{"formula": "BaS", "sg": "Pm-3m", "case": "at 3 GPa", "xc": "LDA", "effective mass of electrons [m_e]": 0.33}
{"formula": "HgCN2", "sg": "P2_1/c", "case": "pressurized to 8 GPa", "xc": "optB88-vdW", "hole effective mass (harmonic mean over directions) [m_e]": 1.896}
{"formula": "LaMn2SiN", "sg": "Cmcm", "case": "-1.5% uniaxial deformation along [100]", "xc": "HSE06", "net spin moment [μB/atom]": 0.00}
{"formula": "ScSiTe3", "sg": "R-3", "xc": "HSE06+D3", "theoretical minimum direct energy gap [eV]": 1.789}
{"formula": "Ag6ZnGa", "sg": "P-6m2", "xc": "HSE06", "theoretical energy gap [eV]": 0.00}
{"formula": "alpha-Sr2VO4", "case": "(001) in-plane biaxial strain of +1.5%", "measured": "Sr2VO4 (I4/mmm): band gap = 0.2 eV (film, optical conductivity)", "xc": "PBEsol+DMFT", "theoretical energy gap [eV]": 0.00}
{"formula": "AgCu2GaSe4", "sg": "I-42m", "xc": "r²SCAN", "ρ [g/cm3]": 5.763, "average nearest-neighbor distance [angstrom]": 2.415, "cell parameter a [angstrom]": 5.714, "length of lattice vector c [angstrom]": 10.96, "average nearest-neighbor distance at the 4-coordinate Cu site [angstrom]": 2.387}
{"formula": "HfGeTe4", "sg": "Cmc2_1", "case": "pressurized to 1.5 GPa", "measured": "HfGeTe4 (Cmc21): a = 3.979, b = 15.953, c = 10.973 Å (290 K, diffraction, on the paper's own axes)", "xc": "r2SCAN+rVV10", "remark": "doubtful: two programs disagree under rev-vdW-DF2", "cell parameter along the b axis [angstrom]": 15.69}
{"formula": "TaVS5", "sg": "P-1", "xc": "AM05", "remark": "doubtful: it includes the strain energy of another functional's geometry", "ΔHf [eV per atom]": -0.80}
{"formula": "Mg2Pb5S5Se2", "sg": "Cm", "xc": "SCAN", "hole effective mass (harmonic mean over directions) [m_e]": 0.270}
{"formula": "SrCo2O3", "sg": "Cmmm", "xc": "BEEF-vdW", "ΔHf [eV per atom]": -1.46}
{"formula": "Li4CuBr5", "sg": "R3m", "xc": "HSE06", "cell volume per atom [Å³ per atom]": 24.7}